Computed values

AlHfO6Sr2 (space group Fm-3m); HSE06 (remark: without LO-TO splitting); top zone-centre optical mode 813 cm⁻¹
Mo4SnPb3O16 (space group R3); LDA (remark: doubtful: it includes the strain energy of another functional's geometry); excess enthalpy over a mechanical mixture of P213 MoSnO4 and P213 MoPbO4 -3.967 meV atom⁻¹
CuHf2Pd (space group Fm-3m); HSE06; bulk elastic modulus 143 GPa
SrAuCuGe2 (space group I-4m2), +1.5% biaxial strain in the (001) plane; r2SCAN; min. optical phonon freq. at Γ (imag. as negative) 13.61 cm⁻¹
CNbV2 (space group Cmcm); HSE06; computed energy gap 0.00 eV
MgO2 (magnesium peroxide) (space group Pa-3), -1.5% biaxial strain parallel to (001), zero out-of-plane strain; r2SCAN; computed min. direct gap 4.909 eV [expt.: MgO2 (Pa-3): optical gap = 4.41 eV (nanostructure, UV-Vis absorption)]
S4Sb2Si (space group R-3m); r2SCAN+rVV10; average volume per atom 22.3 Å³ per atom
Ca2V2O7 (space group P-1), -1% biaxial strain in the (001) plane; PBEsol; static dielectric constant κ 13.6
In4TeSe2S (space group Pm); HSE06+D3(BJ) (remark: without LO-TO splitting); top zone-centre optical mode 295 cm⁻¹
NbSi (space group Pnma); r2SCAN+rVV10; electronic density of states near the Fermi level (within about 0.2 eV) 0.512 states/eV per atom
In2Al3GaAs4Sb2 (space group Cm); r2SCAN (remark: doubtful: the gap is so narrow that the bands may be inverted); electron effective mass m* 0.07 m_e
Fr2KScI6 (space group Fm-3m); r2SCAN; direction-averaged optical dielectric constant 3.345; direction-averaged n(0) 1.829; extraordinary minus ordinary refractive index 0.000